Calculated properties

Compound, Symmetry, System, experiment, Method, Remark, Result
MnP-type PtGe, Pnma, -, volume 16.08 Å³/atom (diffraction), "r2SCAN, at 300 K with vibrations", -, volume at 300 K with vibrations by r2SCAN 16.61 Å³ per atom
Ti3ON, R3c, -, -, LDA, -, bulk modulus 249 GPa
YRu2, P63/mmc, -, -, r2SCAN, -, shear modulus 41 GPa; Young's modulus 115 GPa
Y3Si6N11, P4bm, Cu interstitial, -, "the study of a defect (r2SCAN, against HSE06's band edges)", -, "defect's formation energy in mid-gap, under the growth that favours it 1.40 eV; interstitial's formation energy in mid-gap, from its element 1.40 eV"
Fe2O2(TeO3), P21/c, (11-1) surface, -, r2SCAN+U, -, surface energy 0.76 J/m²
SmNiSi3(010) surface, Cmmm, -, -, r2SCAN, "on the Ni side of (010), C next to Ni, H to Ni and Si", energy of CH4's fragments side by side in r2SCAN 0.97 eV
MnPd6Bi, P4/mmm, -, -, r2SCAN+rVV10, -, calculated band gap 0.00 eV
Mo13O33, P1, -, -, r2SCAN+U, -, density 4.77 g/cm³; energy above competing phases 45 meV/atom
Gd2GeB2O8, Pbcn, -, -, r2SCAN, the magnetic order is undecided, largest atomic moment 6.86 μB; magnetisation 0.00 T; lead of parallel spins over the best other order -1 meV per magnetic atom
Co3Ni12Si32, Im-3m, spin polarisation off, -, r2SCAN, -, density 4.84 g/cm³; cohesive energy 5.01 eV/atom; states at Fermi level 0.242 per eV per atom
Ba8Sr8Ca7MgMo8O48, F-43m, -, -, HSE06, -, calculated band gap 3.41 eV
ThSc2Fe9, R-3m, -, -, r2SCAN, -, volume 14.8 Å³ per atom
YWN2, Pnma, -, -, HSE06, -, calculated band gap 0.00 eV
PbMg8Hg7O16, C2/m, -, -, B3LYP, -, calculated band gap 1.24 eV
Cu6ScO8, Fm-3m, (111) surface, -, r2SCAN, -, surface energy 0.87 J/m²
SrCrTeO6, P312, -, -, HSE06, -, calculated least direct gap 2.92 eV
CaO2, Pa-3, -, CaO2 (I4/mmm): density 3.23 g/cm³, r2SCAN, -, density 3.02 g/cm³; cohesive energy 4.68 eV/atom
Y4BiS2, Cmcm, -, -, r2SCAN, -, shear modulus 39 GPa; Young's modulus 101 GPa
YOS(100) surface, Cmce, -, -, r2SCAN, may be polar, surface energy 1.90 J/m²
Hf5Si3, P63/mcm, (10-12) surface, -, r2SCAN, -, work function 3.97 eV
Ba24Ge7O36(CO4), I-4m2, -, -, r2SCAN, -, density 6.01 g/cm³; energy above competing phases 15 meV/atom; cohesive energy 5.44 eV/atom
IrTaO4, I41md, -, -, r2SCAN+rVV10, -, shear modulus 82 GPa; Young's modulus 225 GPa
TlZrTe2, P-3m1, -, -, r2SCAN, -, shear modulus 21 GPa; Young's modulus 53 GPa
W5N6(11-21) surface, P63/mcm, -, -, r2SCAN, -, work function 4.72 eV